First-principles data

Calculations on Eu1 Ga1 Li1 S3 (space group Cmcm) with DFT-r2SCAN yield a ΔE_f of -1.50 eV atom⁻¹.

With DFT-HSE06, we obtain for Cu1 Li3 S2 (space group Ibam) a calculated energy gap of 3.09 eV.

Calculations on F1 O6 U3 (space group P-1) with DFT-r2SCAN yield a ΔE_f of -3.65 eV atom⁻¹.

Calculations on B1 C5 La1 (space group C2) with DFT-r2SCAN yield a crystallographic density D_x of 4.29 g/cm³, an energy relative to competing phases of -17 meV per atom, a cohesive energy E_c of 7.16 eV atom⁻¹ and a DOS at the Fermi level of 0.24 per eV per atom.

Experiment gives Ge1 Li2 S4 Sr1 (I-42m) a band gap of 3.75 eV (powder, optical absorption edge) and a density of 3.027 g/cm³ (tetragonal, calculated from X-ray cell). Calculations on Ge1 Li2 S4 Sr1 (space group I-42m) with DFT-HSE06 yield a calculated smallest valence-to-conduction band separation at the same k-point of 3.24 eV, a crystallographic density D_x of 2.99 g/cm³ and an energy relative to competing phases of -30 meV per atom.

With DFT-HSE06, we obtain for Ga2 Hf1 O5 (space group Cmcm) a calculated smallest valence-to-conduction band separation at the same k-point of 5.28 eV.

Calculations on Li1 O2 V1 (space group Cmcm) with r2SCAN+U yield a largest atom-resolved magnetic moment of 1.47 Bohr magnetons and a saturation magnetisation μ_0M_s of 0.00 T.

Calculations on F5 Mo1 Rb2 Te1 (space group P1) with r2SCAN+U yield a calculated smallest valence-to-conduction band separation at the same k-point of 0.85 eV.

With DFT-HSE06, we obtain for Sr3Al2As3P (space group C2) a calculated smallest valence-to-conduction band separation at the same k-point of 1.85 eV.

Calculations on Co8 Pt1 (space group I4/mmm) with DFT-r2SCAN yield a ΔE_f of -0.02 eV atom⁻¹.

With DFT-r2SCAN, we obtain for calcium zirconium borate (CaZr(BO3)2) (space group P63/m) a net magnetic moment μ of 0.00 μB/atom.

With DFT-r2SCAN, we obtain for MnRuO4 (space group I41md) a calculated smallest valence-to-conduction band separation at the same k-point of 0.50 eV.

Calculations on O8 Rb1 W2 Y1 (space group P-3m1) with DFT-HSE06 yield a calculated energy gap of 6.25 eV.

Calculations on Ag1 As1 Pt1 S2 (space group Cmc21) with r2SCAN+rVV10 yield a net magnetic moment μ of 0.00 μB/atom.

With DFT-r2SCAN, we obtain for Co2 Cs3 S5 (space group C2/m) a mean atomic volume of 31.5 Å^3/atom.

In experiments on CNCl (Pmmn), the volume is 21.63 Å³/atom (diffraction). Calculations on chlorine cyanide (CNCl) (space group P-3m1) with r2SCAN+D4 yield a mean atomic volume of 26.8 Å^3/atom.

With DFT-r2SCAN, we obtain for B1 Mo3 (space group Cmcm) a G-modulus of 118 GPa and a Young's modulus E of 311 GPa.

Calculations on As1 Ba2 Br1 (space group R-3m) with DFT-PBE yield a mean atomic volume of 39.5 Å^3/atom.

Calculations on As2 F3 Mn2 Ta1 (space group C2) with r2SCAN+rVV10 yield a largest atom-resolved magnetic moment of 3.80 Bohr magnetons, a saturation magnetisation μ_0M_s of 0.00 T and a lowest energy among non-FM spin configurations, referenced to FM of -82 meV per magnetic atom.

Calculations on F8 Mn1 Ni1 (space group Imm2) with DFT-r2SCAN yield a crystallographic density D_x of 4.01 g/cm³, an energy relative to competing phases of 0 meV per atom and a cohesive energy E_c of 3.56 eV atom⁻¹.

Calculations on C1 Si3 Ti5 (space group P63/mcm) with DFT-r2SCAN yield a net magnetic moment μ of 0.00 μB/atom.

With DFT-PBEsol, we obtain for PrAuBi2 (space group P4/nmm) an E_g (PBEsol, f bands excluded, Hubbard-I valence) of 0.0 eV.

Calculations on thallium trichloride (TlCl3) (space group C2/m) with r2SCAN+rVV10 yield a calculated smallest valence-to-conduction band separation at the same k-point of 2.58 eV.

With DFT-PBE, we obtain for Fe1 La2 Mg1 O6 (space group P21/c) a largest atom-resolved magnetic moment of 2.92 Bohr magnetons and a saturation magnetisation μ_0M_s of 0.38 T.

Calculations on Cr1 F6 Li2 (space group P42/mnm) with a test of r2SCAN+U's magnetic order (no splitting calculated) yield a mean altermagnetic spin-splitting energy calculated with the HSE06 hybrid functional of 0.000 eV.

Calculations on B2 Re5 W1 (space group Amm2) with DFT-r2SCAN yield a G-modulus of 178.7 GPa and a Young's modulus E of 465 GPa.

Calculations on hafnium triselenide (HfSe3) (space group P21/m) with r2SCAN+D3 yield a mean atomic volume of 23.6 Å^3/atom.

With DFT-r2SCAN, we obtain for Na1 Se1 Te2 Ti2 (space group R-3m) a calculated energy gap of 0.00 eV.

Calculations on Cs2ScVF6 (space group I4/mmm) with r2SCAN+U yield a net magnetic moment μ of 0.00 μB/atom.

With GW (G0W0 from r2SCAN), we obtain for K1 Na1 O4 S1 (space group P3m1) a calculated energy gap of 9.09 eV.

With DFT-r2SCAN, we obtain for As2 Cs1 Fe1 Ru1 (space group P4/nmm) a ΔE_f of -0.44 eV atom⁻¹.

Calculations on ilmenite-type NiMnO3 (space group R-3) with r2SCAN+U yield a G-modulus of 109 GPa and a Young's modulus E of 277 GPa.